{"compound": "ZrWCoSi2", "space_group": "I-4m2", "system": "+3% biaxial strain in the (110) plane, other dimensions held", "method": "DFT (PBEsol)", "remark": "without LO-TO splitting", "top optical phonon [cm-1]": 447}
{"compound": "KAg3SnSe4", "space_group": "No. 215", "method": "PBEsol+SOC", "elastic constant C11 [GPa]": 29.31, "elastic constant C12 [GPa]": 23.07, "elastic constant C44 [GPa]": -5.20}
{"compound": "Si", "space_group": "No. 206", "system": "at 2 GPa", "method": "DFT-LDA", "volume [Å³/atom]": 17.3, "expt.": "Si (Ia-3) at ambient pressure: volume 18.26 Å³/atom (diffraction)"}
{"compound": "BeZn3Hg2S5Se", "space_group": "Cm", "method": "hybrid DFT (HSE06)", "calculated smallest direct gap [eV]": 1.692}
{"compound": "LaSc2NO2", "space_group": "No. 164", "method": "hybrid DFT (HSE06)", "energy of formation [eV/atom]": -2.71}
{"compound": "LiCu2VS3Se", "space_group": "No. 8", "method": "AM05", "remark": "doubtful", "hole mass (harmonic mean over directions) [m_e]": 0.793}
{"compound": "tetrataenite (NiFe)", "system": "+1.5% biaxial strain parallel to (110)", "method": "DFT-LDA", "remark": "doubtful", "mean Fermi velocity [10⁵ m/s]": 3.594}
{"compound": "Ruddlesden-Popper Ba2ZrO4", "space_group": "No. 139", "system": "-3% biaxial strain parallel to (001)", "method": "DFT (PBEsol)", "remark": "without LO-TO splitting", "top optical phonon [cm-1]": 625}